Q: What does r²SCAN give for BaCu2GeS4 (P3_121, no. 152) ((0001)-plane biaxial strain: +1.6%, cell clamped out of plane)?
A: The mean NN distance is 2.398 Å, the shortest Ba nearest-neighbour distance is 3.184 Å and the longest Ba bond length in the first coordination shell is 4.049 Å.

Q: What does PET-OMat-S (machine-learned potential) give for VCuSe2 (P63mc) (remark: without LO-TO splitting)?
A: The highest optical phonon frequency at Γ is 340 cm-1.

Q: What does r²SCAN give for ordered Sn0.3Si0.7 (I-4m2, no. 119) ((001)-plane biaxial strain: -1.5%)?
A: The theoretical bandgap is 0.0 eV.

Task: estimate the PET-OMat-S (machine-learned potential) result for chalcopyrite BeGeP2.
Answer: atomic volume 18 A^3/atom

Q: What does r²SCAN give for Cr3Si-type trimolybdenum silicide?
A: The atomic volume is 15 A^3/atom.
In experiments on Mo3Si (Pm-3n), the volume is 14.61 Å³/atom (diffraction).

Q: What does MEAM (force field) give for L12 MnNi3 (Pm-3m, no. 221) (-2% uniaxial strain parallel to [001])?
A: The atomic volume is 11 A^3/atom.
When unstrained MnNi3 (Pm-3m) is measured, the volume is 11.60 Å³/atom (diffraction).

Q: What does r²SCAN give for MnNi3S4 (P-43m, no. 215) ((110)-plane biaxial strain: -2.25%)?
A: The density of states within about 0.2 eV of the Fermi energy is 0.540 states/eV per atom, the total energy per atom referenced to zero strain is 6.951 meV/atom and the average in-plane normal stress (+ tensile, − compressive) is -2.970 GPa.

Q: What does GGA-PBEsol give for half-Heusler AsCoZr ((001)-plane biaxial strain: -1.2%)?
A: The lowest q = 0 optical phonon frequency ν_opt (minus sign if imaginary) is 217.8 cm-1, the κl,avg (300 K) is 23.32 W/mK, the basal-plane (⊥ c) lattice thermal conductivity at T = 300 K is 23.55 W/mK, the c-axis κ_lat at 300 K is 22.88 W/mK and the directionally averaged lattice thermal conductivity at 300 K without isotope scattering is 24.04 W/mK.

Q: What does r²SCAN give for CaMgO2 (Pmmn, no. 59)?
A: The atomic volume is 12 A^3/atom.

Q: What does r2SCAN+rVV10 give for Ba2SnI6 (C2/m) (remark: without LO-TO splitting)?
A: The highest optical phonon frequency at Γ is 116 cm-1.

Task: estimate the GGA-PBEsol result for Cd4S7Zn3 (R3m, no. 160).
Answer: Debye temperature from elastic constants 260.7 K

Q: What does PET-OMat-S (machine-learned potential) give for HfAuAl (P-62m)?
A: The bulk elastic modulus is 132 GPa.